[PET-MAD-S 1.6 (machine-learned potential)] AlAg in C2/m, +0.5% biaxial strain in the (100) plane: volume = 16.5 Å³ per atom [experiment: unstrained AlAg (R-3m): volume 17.18 Å³/atom (diffraction)]
[r2SCAN+D3(BJ)-ATM] CO₆Sn₂ in #21: volume = 16.3 Å³ per atom
[LDA] NbPt2Si3 in Pmc21: volume = 14.9 Å³ per atom
[PBE+D3(BJ)] CdTe in #156: volume = 39.0 Å³ per atom [experiment: CdTe (F-43m): volume 34.01 Å³/atom (diffraction)]
[PBEsol] β-Ti: volume = 16.5 Å³ per atom [experiment: volume 17.68 Å³/atom (298 K, diffraction)]
[rigid-ion Morse (force field)] CaO₆SrTi₂ in #121, at 2 gigapascals: volume = 11.6 Å³ per atom
[PBEsol] fluorite-type PtSn₂: volume = 22.4 Å³ per atom [experiment: volume 22.19 Å³/atom (diffraction)]
[PBE] rock-salt ClLi, uniaxial [111] strain of +2%: volume = 17.4 Å³ per atom [experiment: unstrained ClLi (Fm-3m): volume 17.00 Å³/atom (diffraction)]
[SevenNet-l3i5 (machine-learned potential)] fluorite-type AuGa₂: volume = 20.0 Å³ per atom [experiment: volume 18.57 Å³/atom (diffraction)]
[PET-OMat-S (machine-learned potential)] Ag₂Ir₃Pt in #99: volume = 15.7 Å³ per atom
[PW91] GeMg₂O₅Zn₂ in #160: volume = 13.2 Å³ per atom
[PBEsol] NaNiTe2 in C2/c: volume = 25.0 Å³ per atom
[PBEsol] ilmenite FeO₃Ti: volume = 10.1 Å³ per atom [experiment: volume 10.53 Å³/atom (diffraction)]
[PBEsol] C₃HfSi₂ in #156: volume = 12.1 Å³ per atom
[SevenNet-l3i5 (machine-learned potential)] layered LiNbO₂: volume = 9.9 Å³ per atom [experiment: volume 9.66 Å³/atom (diffraction)]
[LDA] alpha-Sn: volume = 33.0 Å³ per atom [experiment: volume 34.19 Å³/atom (diffraction)]
[MACE-MPA-0+D3(BJ) (machine-learned potential)] Bi₂Sc₂Se₃Te₃ in #8, at 3 gigapascals: volume = 25.0 Å³ per atom
[PBE] Mg₅O₇Zn₂ in #12, (100)-plane biaxial strain: +3%: volume = 10.2 Å³ per atom
[PBE] PrFe4B4 in P42/n: volume = 10.6 Å³ per atom
[PBEsol] AsFe₄Sb in #99: volume = 13.6 Å³ per atom
[PBE+U] Na2BaMn6O14 in C2: volume = 13.4 Å³ per atom
[PBE] Ge₂NiPd₃Si₂ in #6, uniaxial [100] strain of +0.75%: volume = 15.2 Å³ per atom
[PBE] Ni₇P₄Pr₂ in #31: volume = 14.1 Å³ per atom [experiment: volume 13.99 Å³/atom (diffraction)]
[Stillinger-Weber (force field)] HgTe₄Zn₃ in #215, at 2 gigapascals: volume = 28.6 Å³ per atom